formula	space group	case	method	remark	result	experiment
InKSb$_{3}$P	Pnma	temperature: 300, bands: hse06, carriers: electrons, doping: 19	phonons at Γ and the response to a field (r2SCAN)	-	static permittivity, as AMSET was given it 13.2; polar phonon's effective energy 17 meV	-
Y2Si2O7	P21/m	-	Boltzmann equation in r2SCAN	-	share of the lattice thermal conductivity that is tunnelling between modes at 300 K by the Boltzmann equation in r2SCAN 4.64 %; ratio of the lattice thermal conductivity in r2SCAN at 300 K in the best direction to that in the worst 1.2; lattice thermal conductivity in r2SCAN at 300 K in the worst direction 6.99 W/(m K); mean width of the phonons, as a share of their frequency, in r2SCAN at 300 K 1.5 %; mean lattice thermal conductivity at 300 K by the Boltzmann equation in r2SCAN 7.44 W/(m K)	Y2Si2O7 (C2/m): thermal conductivity 6.3 W/(m K) (polycrystal, 295 K, steady-state thermoreflectance)
Zn2AlAsSe2	Cmc21	-	r2SCAN+rVV10	-	density 4.79 g/cm³; energy above competing phases 15 meV/atom; cohesive energy 3.34 eV/atom	-
Zr3Os2AuSb3	Imm2	-	DFT-PBEsol	-	volume 21 Å³/atom	-
Ga$_{2}$Te$_{5}$	Cmc2$_{1}$	(011) surface	r2SCAN+rVV10	may be polar	surface energy 0.4 J/m2	-
Mg2ZrAlB8	Pm	-	DFT (r2SCAN)	-	shear modulus 153 GPa; Young's modulus 360 GPa	-
pyrite-type PtP$_{2}$	-	-	r2SCAN's bands fitted to HSE06's (with spin-orbit coupling)	-	band gap of the bands used, in HSE06 with spin-orbit coupling, negative for an overlap 1.69 eV	-
LuNbO3	Pnma	-	r2SCAN with independent particles and HSE06's gap, where absorption reaches 1 per μm	by direct transitions alone, 0.16 eV above the indirect gap	photon energy at which absorption reaches 1 per μm 1.55 eV	-
Sc2TcAg	P4/mmm	-	DFT (r2SCAN)	-	shear modulus 35 GPa; Young's modulus 95 GPa	-
CuSi2BS6	I-42d	bands: hse06, direction: fastest, kelvin: 300, field: 20, length: 50	ensemble Monte Carlo (on r2SCAN's valleys corrected by HSE06)	-	maximum drift velocity of electrons 1.17 10⁷ cm/s; field at which electrons reach 90% of their maximum velocity 61 kV/cm; fall of the electrons' velocity between the field of its maximum and twice that field 11 %; drift velocity of electrons at 20 kV/cm 0.57 10⁷ cm/s; mean energy of electrons at 20 kV/cm 0.049 eV; mean velocity of electrons over their first 50 nm at 20 kV/cm 0.49 10⁷ cm/s	-
Ti$_{3}$Al$_{2}$Si$_{2}$O$_{13}$	P312	-	DFT (r2SCAN)	-	electronic permittivity 4.02; lowest optical vibration at Γ 120 cm⁻¹; highest vibration at Γ, with the longitudinal shift 1290 cm⁻¹	-
AlGe$_{2}$Si$_{2}$As	Pmn2$_{1}$	-	r2SCAN+rVV10	-	volume 22 Å³/atom	-
ScPdTe	F-43m	-	DFT (r2SCAN)	-	density 7.02 g/cm³; energy above competing phases 322 meV/atom; cohesive energy 4.33 eV/atom; states at Fermi level 0.78 per eV per atom	-
Bi4Se3S3	Pmc21	-	Boltzmann equation in r2SCAN+rVV10	-	share of the lattice thermal conductivity that is tunnelling between modes at 300 K by the Boltzmann equation in r2SCAN 18.35 %; mean width of the phonons, as a share of their frequency, at 300 K by the Boltzmann equation in r2SCAN 4.02 %; mean lattice thermal conductivity at 300 K by the Boltzmann equation in r2SCAN 0.99 W/(m K)	-
Sc3InO6	Ia-3	-	DFT (r2SCAN)	-	shear modulus 77 GPa; Young's modulus 201 GPa	-
InGaN2	Pna21	-	Meep, on r2SCAN with the gap of HSE06	-	wire grid's extinction ratio at 193 nm 37.1 dB; wire grid's transmittance at 193 nm 24 %	-
Zr$_{3}$N$_{2}$	R-3c	(10-10) surface	DFT (r2SCAN)	-	work function 3.3 eV	-
KFeSe$_{2}$O$_{6}$	P-3m1	-	r2SCAN+U	-	volume 18 Å³/atom	-
SrHg3Ti4O12	R-3	-	DFT (r2SCAN)	-	volume 12 Å³/atom	-
YInTe4	I4/mcm	-	r2SCAN+rVV10	-	shear modulus 18 GPa; Young's modulus 46 GPa	-
chalcopyrite-type CuPN$_{2}$	-	carriers: holes	a model fitted to full electron-phonon transport (PBEsol, on bands fitted to HSE06's, with spin-orbit coupling)	not converged	best power factor with holes, as a mean over directions, by a model fitted to full matrix elements 20 μW/(cm K²)	-
IrLaBa$_{3}$	P4/mmm	-	DFT (r2SCAN)	-	density 5.25 g/cm³; energy above competing phases 51 meV/atom; cohesive energy 3.71 eV/atom; states at Fermi level 0.66 per eV per atom	-
Ga$_{2}$HgSi$_{2}$Se$_{2}$	R-3m	-	HSE06 with spin-orbit coupling where it matters, at 300 K	-	density-of-states mass of the electrons in HSE06 0.87 mₑ	-
AuS	I4$_{1}$/a	-	r2SCAN+rVV10	-	calculated band gap 0.5 eV	-